triclinic ordered MgSi0.75Ge0.25N2 in #1 by r2SCAN -> cell volume per atom 11 Å3/atom
TiZrC2 in P63mc by PET-MAD-S 1.6 (machine-learned potential) -> enthalpy of formation -0.5 eV per atom
Ni2AgCu3 in Pm, +2.4% biaxial strain in the (001) plane, other dimensions held by LAK -> N(E) within ~0.2 eV of EF 0.614 states/eV per atom
B2 RhAl in #221, external pressure of 15 GPa by PET-MAD-S 1.6 (machine-learned potential) -> cell volume per atom 12 Å3/atom
monoclinic Au2Ag3Pd3In2 in #6, Pm atomic arrangement with 58% mixed pairs by WC -> N(E) within ~0.2 eV of EF 0.359 states/eV per atom
LuGa2AlS6 in R3 by SevenNet-l3i5+D3(BJ) (machine-learned potential) -> enthalpy of formation -1.1 eV per atom
orthorhombic ZrTaSiGe in #47, external pressure of 12 GPa by optB88-vdW -> cell volume per atom 16 Å3/atom
NaPSeTe in P3m1, at 3 GPa by MACE-MPA-0 (machine-learned potential) -> cell volume per atom 29 Å3/atom
rhombohedral MgI2 in #166, +3% biaxial strain parallel to (0001), zero out-of-plane strain by PBE+D3(BJ) -> E_strained − E_unstrained 10.57 meV atom⁻¹, average of the two in-plane principal stresses (tension taken as positive) 1.629 GPa
tetragonal AlVSi2S2 in #99 by SevenNet-l3i5 (machine-learned potential) (remark: without LO-TO splitting) -> highest optical phonon frequency at Γ 409 cm⁻¹
orthorhombic MnFePtNi in #47, +0.8% strain applied along the [100] axis by SevenNet-l3i5 (machine-learned potential) -> E_strained − E_unstrained 0.403 meV atom⁻¹, σ (uniaxial, tension positive) 1.292 GPa
monoclinic In3GaAl2N6 in #8, -1.2% isotropic strain within the (001) plane by r2SCAN -> electron effective mass 0.17 m_e
Rb5CuSe3 in P-62m, +1% biaxial strain in the (11-20) plane by PBEsol -> electron effective mass 0.22 m_e
tetragonal AsF5 in #87, +0.5% isotropic strain within the (001) plane by HSE06@PBE -> calculated band gap Eg 5.8 eV
cubic CuNi2O4 in #227, +1.6% isotropic strain within the (001) plane by PBEsol -> net magnetization 0.1 μ_B/atom
bcc Ta by spline MEAM (force field) -> cell volume per atom 18 Å3/atom [measured: volume = 18.01 Å³/atom (diffraction)]